At the HSE06 level, PdPt2As2 (space group R-3m) shows a cell volume per atom of 17.2 Å³ per atom.

At the optB86b-vdW level, SnGeSi6 (space group Cm) shows a cell volume per atom of 22.4 Å³ per atom.

At the HSE06 level, GeSi2C2Sn (space group P3m1) shows a cell volume per atom of 15.5 Å³ per atom.

According to PBEsol, Ba2Te2SeS (space group P1) (biaxially strained by +1.2% in the (001) plane) has a cell volume per atom of 35.4 Å³ per atom.

At the HSE06 level, GaScInN3 (space group Imm2) shows a cell volume per atom of 11.2 Å³ per atom.

According to PBEsol, Y2Ga (space group I4/mcm) has a cell volume per atom of 26.1 Å³ per atom.

According to r²SCAN, RuGa2 (space group Fddd) (under 6 GPa) has a cell volume per atom of 13.6 Å³ per atom.

According to r2SCAN+rVV10, Mg3Y6Cu2Ni (space group Cmmm) (biaxially strained by +1% in the (010) plane) has a cell volume per atom of 24.1 Å³ per atom.

According to GFN1-xTB (tight binding), SnSi3 (space group P-4m2) (under 2 GPa) has a cell volume per atom of 23.5 Å³ per atom.

At the PET-OMat-S (machine-learned potential) level, lithium oxide (space group P42/mnm) (input structure in space group 58, Pnnm) shows a cell volume per atom of 9.6 Å³ per atom. In experiments on Li2O (Fm-3m), the volume is 8.26 Å³/atom (diffraction).

At the r²SCAN level, BaAuAlGe2 (space group I4mm) shows a cell volume per atom of 22.7 Å³ per atom.

According to PET-OMat-S (machine-learned potential), PtPd2Cu (space group Cmmm) has a cell volume per atom of 14.6 Å³ per atom.

At the r²SCAN level, Li2TaNbO6 (space group Amm2) shows a cell volume per atom of 14.0 Å³ per atom.

According to PBEsol, KIF6 (space group R-3) (remark: doubtful: two programs disagree under PBEsol) has a cell volume per atom of 16.4 Å³ per atom.

At the HSE06 level, CrRh (space group Pmma) (under 6 GPa) shows a cell volume per atom of 12.1 Å³ per atom.

According to PET-OMat-S (machine-learned potential), RhCu7 (space group Fm-3m) has a cell volume per atom of 12.2 Å³ per atom.

At the r2SCAN+rVV10 level, 1T-niobium diselenide (space group P-3m1) shows a cell volume per atom of 22.1 Å³ per atom. When NbSe2 (P-6m2) is measured, the volume is 21.56 Å³/atom (diffraction).

At the HSE06 level, Ti2Ge (space group P4/nmm) shows a cell volume per atom of 16.1 Å³ per atom.

At the HSE06 level, Fe2Se3 (space group R-3c) shows a cell volume per atom of 16.1 Å³ per atom.

According to PET-OMAD-S (machine-learned potential), rock-salt AgCl (space group Fm-3m) (-0.8% uniaxial strain along [111]) has a cell volume per atom of 20.2 Å³ per atom. Measurements on unstrained AgCl (Fm-3m) find a volume of 21.33 Å³/atom (diffraction).

According to r²SCAN, TiGeSi2O8 (space group Immm) (biaxially strained by +1.6% in the (001) plane) has a cell volume per atom of 9.1 Å³ per atom.

At the r2SCAN+D4 level, InAl3B2As6 (space group P3m1) shows a cell volume per atom of 20.4 Å³ per atom.

At the N12 level, IrPt (space group P4/mmm) shows a cell volume per atom of 14.6 Å³ per atom.

According to MACE-MPA-0 (machine-learned potential), BaMg (space group P4/mmm) has a cell volume per atom of 40.6 Å³ per atom.

At the PBEsol level, Al2Ga2PAs3 (space group Pmm2) shows a cell volume per atom of 22.1 Å³ per atom.

According to HSE06, Ca4Cd4SiGe3 (space group I4mm) has a cell volume per atom of 23.9 Å³ per atom.

At the HSE06 level, Ta2VCo2Ru (space group C2/m) shows a cell volume per atom of 13.6 Å³ per atom.

According to LDA, ZrAuGe2 (space group P4/mmm) has a cell volume per atom of 17.0 Å³ per atom.

At the r2SCAN+rVV10 level, NbWSe2Te2 (space group P3m1) shows a cell volume per atom of 24.0 Å³ per atom.

At the HSE06 level, Mg2V2Zr (space group I4/mmm) (remark: not the ground state; doubtful) shows a cell volume per atom of 18.1 Å³ per atom.

According to r2SCAN+D3(BJ), RaTiO3 (space group Pm-3m) has a cell volume per atom of 13.2 Å³ per atom.

According to HSE06, HfZrMoRh (space group F-43m) has a cell volume per atom of 17.5 Å³ per atom.